DFT results

Within PBEsol0, Zn3S2Te (space group P3m1) (-1.5% biaxial strain in the (0001) plane) is found to have a theoretical band gap of 1.8 eV.
Mo2Co3Ag (space group P-6m2) was studied in DFT (PBEsol), where its volume equals 13 Å³ per atom.
Within MACE-MPA-0 (machine-learned potential), Y3PtAl3Sn2 (space group P-62m) is found to have a formation energy of -0.8 eV per atom.
Within MACE-MPA-0 (machine-learned potential), InGa5P3As3 (space group P3m1) is found to have a lowest optical phonon at the zone centre (negative if imaginary) of 36.63 cm⁻¹.
When unstrained VRu (Pm-3m) is measured, the volume is 13.37 Å³/atom (diffraction). Within PET-OMAD-S (machine-learned potential), B2 VRu (space group Pm-3m) (-2% biaxial strain in the (111) plane) is found to have a volume of 13 Å³ per atom.
Within hybrid DFT (HSE06), cubic Fe3O4 (uniaxial strain ∥ [001]: +3%, transverse dimensions constant) is found to have a theoretical band gap of 0.0 eV.
Al2AsInPSb (space group C2, monoclinic) was studied in hybrid DFT (HSE06), where its mean distance from P to its 4 nearest neighbours equals 2.455 Å and its mean distance from As to its 4 nearest neighbours equals 2.536 Å.
Within DFT (PBEsol), Au4Hg2La5Y (space group I4mm, tetragonal) is found to have a lowest optical phonon at the zone centre (negative if imaginary) of 16.74 cm⁻¹.